According to PBEsol, Ga$_{2}$CdZnCu$_{2}$S$_{6}$ (space group P1) (biaxial ε$_{∥}$ = -2.4%, (001) plane) has a theoretical direct band gap of 0.488 eV.

At the HSE06 level, MnCuO$_{2}$ (space group R$\bar{3}$m) shows a largest atomic spin magnetic moment of 4.004 μ_B. When MnCuO2 (triclinic low-temperature crednerite (C-1 setting), P-1) is measured, the ordered moment is 3.03 μB (for Mn, 4 K, neutron powder diffraction).

At the r²SCAN level, HgCd3SeTe3 (space group Cm) shows a m$_{h}$* (harmonic average over directions) of 0.155 m_0.

At the PBEsol level, Sn$_{2}$Mn (space group I4/mcm) (+0.8% uniaxial deformation along [001]) shows an elastic strain energy of 0.651 meV atom⁻¹ and a tension-positive uniaxial stress of 1.373 GPa.

At the rev-vdW-DF2 level, tetra-auricupride (CuAu) shows a volume per atom of 14.7 Å^3/atom. Experimentally, it has a volume of 14.39 Å³/atom (diffraction).

According to MACE-MPA-0 (machine-learned potential), GaIr$_{3}$B (space group R$\bar{3}$m) has a bulk elastic modulus of 212 GPa.

According to PBEsol+SOC, MgNa2SnSe4 (space group I-4) has a volume per atom of 28.7 Å^3/atom.

At the PBEsol level, CdZnGe2As4 (space group I-4) (+1.6% uniaxial strain along [001], other dimensions held) shows an elastic strain energy of 1.625 meV atom⁻¹ and a tension-positive uniaxial stress of 1.406 GPa.

At the PBEsol+D3(BJ) level, Al$_{4}$GaN$_{2}$As$_{3}$ (space group I$\bar{4}$m2) shows a conduction-band effective mass of 0.18 m_0.

At the SOGGA level, Al$_{3}$PtFe$_{2}$ (space group P4/mmm) shows a net magnetic moment μ of 0.09 μ_B/atom.

At the AM05 level, Mo$_{4}$Ta (space group C2/m) shows a density of electronic states g(E) within roughly 0.2 eV on either side of the Fermi level of 0.518 states/eV per atom.

At the HSE06+D3 level, C6H12N2PdS4 (space group P-1) (-3% biaxial strain in the (100) plane, other dimensions held) shows a mean nearest-neighbour distance of 1.273 angstrom, a minimum distance from Pd to its nearest neighbors of 2.301 angstrom and a distance from Pd to its farthest first-shell neighbor of 2.322 angstrom.

At the r²SCAN level, SnWS$_{4}$ (space group Cm) shows a density of electronic states g(E) within roughly 0.2 eV on either side of the Fermi level of 0.252 states/eV per atom.

At the HSE06 level, LiMgSeH (space group R-3m) shows an E$_{form}$ of -0.83 eV/atom.

According to r²SCAN, AgZrNO (space group P4/mmm) (at 2.5 GPa) has a volume per atom of 12.2 Å^3/atom.

At the HSE06 level, ZnS (space group P3m1) (under biaxial strain of -2.4% in the (11$\bar{2}$0) plane, other dimensions fixed) shows a conduction-band effective mass of 0.21 m_0. When unstrained ZnS (F-43m) is measured, the electron mass is 0.2 m_e (infrared cyclotron resonance in pulsed fields).

According to r²SCAN, Ni$_{3}$Co$_{3}$Ru (space group R3m) (under biaxial strain of +2.25% in the (0001) plane, other dimensions fixed) has a net magnetic moment μ of 1.26 μ_B/atom.

According to r²SCAN, Al$_{5}$Ag$_{3}$IrRu (space group Cm) has a crystal density of 7.460 g/cm3, a mean nearest-neighbour distance of 2.569 angstrom, a lattice parameter a of 12.77 angstrom, a length of lattice vector b of 4.189 angstrom, a c-axis lattice parameter of 7.420 angstrom and a cell angle beta (conventional cell) of 122.5 degrees.

At the PBEsol level, Cu$_{7}$Nb (space group Fm$\bar{3}$m) (biaxial ε$_{∥}$ = +1.6%, (001) plane) (remark: doubtful: the cells may be in different spin or electronic states, so their differences needn't come from the stated change) shows a crystal density of 8.884 g/cm3 and a lattice strain Δd/d$_{0}$ of the (001) planes of -1.972 %.

According to HSE06, SnZrPb$_{2}$O$_{6}$ (space group Pmm2) (biaxial ε$_{∥}$ = +2%, (001) plane) has a volume per atom of 14.5 Å^3/atom.

At the HSE06 level, GaAlBe$_{2}$Si$_{2}$N$_{6}$ (space group P1) shows a lattice parameter a of 5.126 angstrom, a length of lattice vector b of 5.128 angstrom, a c-axis lattice parameter of 5.620 angstrom, a crystal density of 3.882 g/cm3 and a mean nearest-neighbour distance of 1.764 angstrom.

At the MACE-MPA-0 (machine-learned potential) level, SnMgKRbTe$_{4}$ (space group P4$_{2}$22) shows a Voigt–Reuss–Hill shear modulus of 8.04 GPa, a VRH Young's modulus of 21.00 GPa, a highest Γ-point phonon frequency of the simulation cell of 216.4 cm-1, a total-energy difference E − E(ordered I222) of 67.74 meV atom⁻¹, a polycrystalline Poisson's ratio ν (Hill average) of 0.307 and a longitudinal wave velocity of the polycrystalline aggregate of 2.538 km/s.

At the r²SCAN level, TiSe (space group Pnma) (biaxial ε$_{∥}$ = -2.4%, (001) plane) shows a volume per atom of 17.1 Å^3/atom. Experiment gives unstrained TiSe (Pnma) a volume of 17.56 Å³/atom (diffraction).

At the rSCAN level, La2Cu2Au3 (space group C2/m) (at 2 GPa) shows a density of electronic states g(E) within roughly 0.2 eV on either side of the Fermi level of 0.550 states/eV per atom.

At the rSCAN level, PdTe (space group P6$_{3}$mc) shows a volume per atom of 26.4 Å^3/atom. In experiments on PdTe (P63/mmc), the volume is 21.17 Å³/atom (diffraction).

At the r²SCAN level, Zr3Mo3Ge2Si (space group P-62m) shows a volume per atom of 17.2 Å^3/atom.

According to evGW0@r2SCAN, K2TaNbO6 (space group Cm) has a theoretical direct band gap of 3.998 eV.

At the optB88-vdW level, PdBaS$_{2}$ (space group Cmcm) (under biaxial strain of -3% in the (001) plane, other dimensions fixed) shows a theoretical direct band gap of 0.220 eV.

According to r²SCAN, HgCdTl4Si2S8 (space group P-42m) has a threshold energy for strong absorption (10 per micrometer) of 2.478 eV, an optical reflectance for 589 nm light of 26.78 %, an index of refraction at 589 nm of 3.143, an index of refraction at 193 nm of 1.925 and a k (193 nm) of 1.807.

At the PBEsol level, BiPd$_{2}$ (space group Cmc2$_{1}$) (remark: without LO-TO splitting) shows a highest phonon wavenumber at q = 0 (without LO–TO splitting) of 174 cm-1.

According to BEEF-vdW, AgRuF$_{6}$ (space group P$\bar{3}$1c) has a largest atomic spin magnetic moment of 2.038 μ_B.

According to MGGAC, SrCu3Ge4O12 (space group Im-3) (+2% biaxial strain in the (001) plane) has a net magnetic moment μ of 0.15 μ_B/atom.